| formula | symmetry | system | method | result | measured |
|---|---|---|---|---|---|
| AgCd2AlTe4 | I-42m | - | r2SCAN+D3(BJ)-ATM | average electronic part of the relative permittivity 7.532; n_avg (long-wavelength limit, mean over directions) 2.744 | - |
| SnTe | Pnma | at 4 GPa | r2SCAN+rVV10 | volume per atom 28.7 Å³ per atom | SnTe (Fm-3m) at ambient pressure: volume = 31.11 Å³/atom (diffraction) |
| Cu2Si | R-3m | - | WC | N(E) within ~0.2 eV of EF 0.260 states/eV per atom | - |
| Pt3Rh | P6_3/mmc | - | DFT-r2SCAN | ρph(300 K) in the ab plane 25.95 μΩ-cm; c-axis electron-phonon resistivity at room temperature 33.93 μΩ-cm; dimensionless electron–phonon coupling λel-ph 1.050; electron mean free path at room temperature 2.076 nm | - |
| ScIrSi3 | I4mm | - | DFT-HSE06 | formation enthalpy -0.71 eV atom⁻¹ | - |
| SrGa2Se2Te2 | Cccm | - | DFT-HSE06 | S-wave velocity of the polycrystalline material 1.781 km/s; Debye characteristic temperature from elastic data 188.2 K | - |
| NaGaIn2Br6 | R-3 | - | DFT-PBEsol | formation enthalpy -0.96 eV atom⁻¹ | - |
| ScMnFe4 | F-43m | - | DFT-r2SCAN | net magnetization 2.16 Bohr magnetons per atom | - |